Computed values

1. HfTi2MoN4 (space group P3m1, No. 156): mBEEF calculated VBM–CBM gap 0.00 eV
2. PrAlSe2 (space group Pm, No. 6), on the lattice of PrGaSe2: PBEsol+SOC net magnetic moment μ 0.50 μB/atom
3. ordered Cd0.2Hg0.4Zn0.4Se (space group R3m, No. 160), +1.2% biaxial strain in the (0001) plane: PBEsol strain energy 2.077 meV atom⁻¹, average in-plane stress (tensile positive) 1.058 GPa
4. AgBSeS (space group Cc, No. 9): r2SCAN density ρ 4.498 g/cm3, ⟨dNN⟩ 2.082 Å, unit-cell edge length a 7.780 Å, b-axis lattice constant 9.256 Å, c-axis length 5.351 Å, angle between the a and c axes of the conventional cell 118.3 deg
5. In6As5Sb (space group P-4m2, No. 115): TASK hole effective mass (harmonic mean over directions) 0.077 m_0
6. Hf3CN2 (space group I4/mmm, No. 139): MS0 E_f -1.56 eV atom⁻¹
7. ScZrRhCu (space group F-43m), at 3 GPa: LDA density of states within about 0.2 eV of the Fermi energy 0.726 states/eV per atom, mean Fermi speed 4.015 10⁵ m/s
8. NiCu2Pt (space group P4/mmm, No. 123): PBEsol density of states within about 0.2 eV of the Fermi energy 1.297 states/eV per atom, mean Fermi speed 2.644 10⁵ m/s, modulus of rigidity (Hill average) 69.30 GPa, aggregate Young's modulus Y (VRH) 187.5 GPa, elastic stiffness constant C11 267.4 GPa, elastic stiffness constant C12 187.4 GPa
9. Sr2GeO4 (space group I4/mmm, No. 139): r2SCAN E_f -2.71 eV atom⁻¹
10. Zn6SnO8 (space group Fm-3m): PET-OMAD-S (machine-learned potential) polycrystalline longitudinal sound velocity 5.778 km/s, polycrystalline transverse sound velocity 2.878 km/s, elastic-constant Debye temperature TD 437.1 K
11. ordered K0.5Na0.5ZnAs (space group P-3m1, No. 164), on the lattice of KNaZn2P2: LDA calculated direct band gap 0.738 eV
12. Ti4RuPd (space group P4/mmm): r2SCAN lowest optical-branch frequency at the BZ center (negative for an imaginary mode) 105.0 cm^-1
13. Hf2RhAu3 (space group P4mm, No. 99): MACE-MPA-0 (machine-learned potential) lowest optical-branch frequency at the BZ center (negative for an imaginary mode) 65.85 cm^-1
14. ilmenite-type ZnSiO3 (space group R-3, No. 148), -1.5% uniaxial strain along [1-100]: r2SCANh calculated direct band gap 5.909 eV
15. La2AgCd3 (space group P-6m2): HISS+SOC density of states within about 0.2 eV of the Fermi energy 0.573 states/eV per atom
16. K2AgNbO4 (space group I-4, No. 82): PBEsol mean atomic volume 18.9 Å^3/atom
17. NaBeP (space group P4/nmm, No. 129): HSE06 calculated VBM–CBM gap 2.23 eV
18. ordered Ga0.25Al0.75N (space group C2/m, No. 12), -0.5% biaxial strain in the (001) plane: HSE06 calculated VBM–CBM gap 4.66 eV [experiment: Ga0.25Al0.75N (alloy, wurtzite, P63mc): band gap = 5.25 eV (film, 300 K, deep-UV photoluminescence)]
19. Au5In (space group P-62m): PBEsol lowest optical-branch frequency at the BZ center (negative for an imaginary mode) 48.64 cm^-1
20. YNiAuZn (space group R3m, No. 160), +1.5% biaxial strain in the (0001) plane: r2SCAN (remark: without LO-TO splitting) highest optical phonon frequency at Γ 201 cm^-1
21. CdMg2STe2 (space group C222, No. 21): LDA (remark: doubtful: it includes the strain energy of another functional's geometry) E_f -0.76 eV atom⁻¹
22. Mg4RhPd2Au (space group R-3m, No. 166), +2% uniaxial strain along [0001], other dimensions held: PET-MAD-S 1.6 (machine-learned potential) (remark: without LO-TO splitting) highest optical phonon frequency at Γ 287 cm^-1
23. HgBe3S2Se2 (space group Pmm2), +0.8% biaxial strain in the (001) plane: PBEsol strain energy 0.790 meV atom⁻¹, average in-plane stress (tensile positive) 0.875 GPa
24. BaCuSi2P3 (space group P21/m, No. 11): PBEsol lowest optical-branch frequency at the BZ center (negative for an imaginary mode) 58.77 cm^-1
25. MgNbCo2 (space group P4/mmm, No. 123), on the lattice of MgNbPt2: r2SCAN+SOC density of states within about 0.2 eV of the Fermi energy 0.867 states/eV per atom
26. CdPb2SeTe2 (space group I-4m2, No. 119): PET-OMAD-S (machine-learned potential) (remark: without LO-TO splitting) highest optical phonon frequency at Γ 141 cm^-1
27. WMo2S5Te (space group P3m1, No. 156), +1% biaxial strain in the (0001) plane: r2SCAN+D3(BJ) (remark: without LO-TO splitting) highest optical phonon frequency at Γ 458 cm^-1
28. ordered In0.5Ga0.5P0.75Sb0.25 (space group Cmm2, No. 35): r2SCAN+rVV10 (remark: doubtful: it includes the strain energy of another functional's geometry) E_f -0.29 eV atom⁻¹
29. NiCu2Al3 (space group Cmmm, No. 65): PBEsol+DMFT largest persistent d-electron local moment in the paramagnet 0.021 μB, max. d-shell μ_inst 0.908 μB, mass enhancement factor 1.038
30. Hf2TaWC4 (space group I4/mmm, No. 139): PBEsol (remark: without LO-TO splitting) highest optical phonon frequency at Γ 696 cm^-1
31. Ag2GeS3 (space group Cc): PBEsol (remark: doubtful: the gap is so narrow that the bands may be inverted) CBM effective mass 0.08 m_0
32. ordered Mg0.25Cd0.5Zn0.25Te (space group R3m, No. 160): r2SCAN (remark: without LO-TO splitting) highest optical phonon frequency at Γ 269 cm^-1